Calculated properties

When ZnFeNiO4 in No. 74 (+0.5% isotropic strain within the (100) plane) is calculated with GGA-PBE, the electronic density of states near the Fermi level (within about 0.4 eV) is 0.437 states/eV per atom, the maximum local spin moment is 1.308 μB, the strain energy per atom is 0.394 meV atom⁻¹ and the direction-averaged in-plane stress σip (positive for tension) is 1.329 GPa.

When InGa3TeSe3 in No. 156 (+1.5% biaxial strain parallel to (0001), zero out-of-plane strain) is calculated with PBE+D3(BJ), the mean distance to the closest neighbouring atom is 2.558 Å, the minimum first-shell distance around Te is 2.650 Å and the maximum first-shell bond length around tellurium is 2.650 Å.

When ZrSi5N8 in No. 82 is calculated with PET-OMAD-S (machine-learned potential), the average volume per atom is 11 Å3/atom.

When Zr3NbO8 in No. 25 is calculated with MACE-MPA-0 (machine-learned potential), the average volume per atom is 11 Å3/atom.

We ran GGA-PBEsol on V2MnSi in No. 225 (keeping the Mo2MnSi lattice) (remark: doubtful) and found that its electronic density of states near the Fermi level (within about 0.2 eV) is 1.218 states/eV per atom, its Fermi-surface average of vF is 2.331 10⁵ m/s, its spin polarisation of the electronic states near the Fermi level is -25.26 % and its maximum local spin moment is 1.970 μB.

We ran SCAN on TiNbAlC in P-3m1 (+2.4% uniaxial strain along [0001]) and found that its electronic density of states near the Fermi level (within about 0.2 eV) is 0.284 states/eV per atom.

When a 2D sheet of TlI (in-plane strain: +1.5%, biaxial) is calculated with rev-vdW-DF2, the ionization energy is 5.5 eV.

We ran GGA-PBEsol on pyrochlore Lu2Ti2O7 in No. 227 (-3% isotropic strain within the (001) plane) and found that its strain energy per atom is 28.18 meV atom⁻¹ and its direction-averaged in-plane stress σip (positive for tension) is -13.76 GPa.

We ran DFT-LDA on trigonal Se and found that its CBM effective mass is 0.08 m_e.

When Mg2ZnO3 in No. 164 (+2.4% biaxial strain parallel to (0001), zero out-of-plane strain) is calculated with GGA-PBE, the directionally averaged hole effective mass (harmonic mean) is 1.124 m_e, the strain energy per atom is 13.40 meV atom⁻¹ and the direction-averaged in-plane stress σip (positive for tension) is 8.591 GPa.

When RuFe2Pt in No. 123 is calculated with SevenNet-l3i5 (machine-learned potential) (remark: doubtful: it relaxed to a cell whose proportions differ from the given one's by over 8%), the average volume per atom is 14 Å3/atom.

We ran GGA-PBE on Sc2InGaO6 in No. 8 (uniaxial [010] strain of -1.5%) and found that its CBM effective mass is 0.46 m_e.

When NbRh in Pmma is calculated with GGA-PBEsol, the average volume per atom is 15 Å3/atom. As measured, it has a volume of 15.25 Å³/atom (diffraction).

When SiO2 in Pna21 (+1.5% shear strain between [100] and [010]) is calculated with GGA-PBE, the strain energy per atom is 0.312 meV atom⁻¹ and the shearing stress is 0.429 GPa.

When zinc-blende ZnS (+1.2% isotropic strain within the (001) plane) is calculated with r2SCAN meta-GGA, the CBM effective mass is 0.18 m_e. As measured, unstrained ZnS (cubic, F-43m) has an electron mass of 0.34 m_e.

We ran r2SCAN meta-GGA on Pb4Zr2Sb2O13 in No. 44 and found that its maximum first-shell bond length around zirconium is 2.113 Å.

We ran GGA-PBE on delta′-NbN in No. 194 (NiAs-type starting geometry) and found that its calculated density is 8.136 g cm⁻³, its mean distance to the closest neighbouring atom is 2.239 Å, its cell length a is 2.932 Å, its c is 5.862 Å and its minimum distance from Nb to any other atom is 2.239 Å. When it is measured, a = 2.968, c = 5.535 Å (δ', anti-NiAs type, nominal formula, NbNx). When NbN (hexagonal) is measured, the density is 8.43 g/cm³.

When Cs2AgYF6 in Fm-3m is calculated with SevenNet-l3i5 (machine-learned potential), the K0 is 37 GPa.

When Fe2Pt3PdNi2 in No. 25 is calculated with WC, the calculated bandgap is 0.0 eV.

When Cd3ZnS3Se in No. 160 is calculated with PBEsol+D3, the formation energy from the elements is -0.7 eV/atom.

When Ta2O5 in No. 59 (uniaxial strain ∥ [001]: +1.5%, transverse dimensions constant) is calculated with GGA-PBEsol, the CBM effective mass is 0.47 m_e.

When Co2Ni3Si10 in No. 12 (-1% isotropic strain within the (001) plane) is calculated with PET-OMat-S (machine-learned potential), the average volume per atom is 13 Å3/atom.

When Hf2ZrGeO8 in No. 10 is calculated with SevenNet-0 (machine-learned potential), the formation energy from the elements is -3.0 eV/atom.

When cubic perovskite BaZrO3 (-1% isotropic strain within the (110) plane) is calculated with GGA-PBEsol, the average volume per atom is 15 Å3/atom. Experimentally, unstrained BaZrO3 (Pm-3m) has a volume of 14.73 Å³/atom (diffraction).

When Pb2SSe in R-3m (+4.5% biaxial strain in the (0001) plane) is calculated with GGA-PBE, the strain energy per atom is 24.64 meV atom⁻¹ and the direction-averaged in-plane stress σip (positive for tension) is 2.995 GPa.

We ran PET-OMat-S (machine-learned potential) on TaWTi in No. 156 (remark: without LO-TO splitting) and found that its highest optical phonon frequency at Γ is 204 cm-1.

When Mo4S5SeTe2 in P3m1 (at 2 GPa) is calculated with PBE+D3(BJ), the cell length a is 3.226 Å, the c is 24.48 Å, the calculated density is 6.607 g cm⁻³, the mean distance to the closest neighbouring atom is 2.460 Å, the minimum first-shell distance around Se is 2.520 Å and the maximum first-shell bond length around selenium is 2.520 Å.

We ran GGA-PBE on a 2D sheet of GeSSe and found that its conduction band minimum below the vacuum level is 5.7 eV.

We ran GGA-PBEsol on MnCoPt6 in No. 123 and found that its average volume per atom is 14 Å3/atom.

We ran MACE-MPA-0 (machine-learned potential) on FeSi-type RuGe (under 8 GPa) and found that its average volume per atom is 14 Å3/atom.

When RhCu2Al2 in No. 160 is calculated with SevenNet-l3i5 (machine-learned potential), the elastic stiffness constant C44 is 48.19 GPa, the Voigt-Reuss-Hill Poisson ratio ν_VRH is 0.352, the longitudinal wave speed cL in a polycrystal is 5.582 km/s, the speed of sound (shear waves, polycrystal) is 2.670 km/s and the θD^el is 372.6 K.

When Pt4PdNi3Si8 in Pm is calculated with DFT-LDA, the electronic density of states near the Fermi level (within about 0.4 eV) is 0.254 states/eV per atom.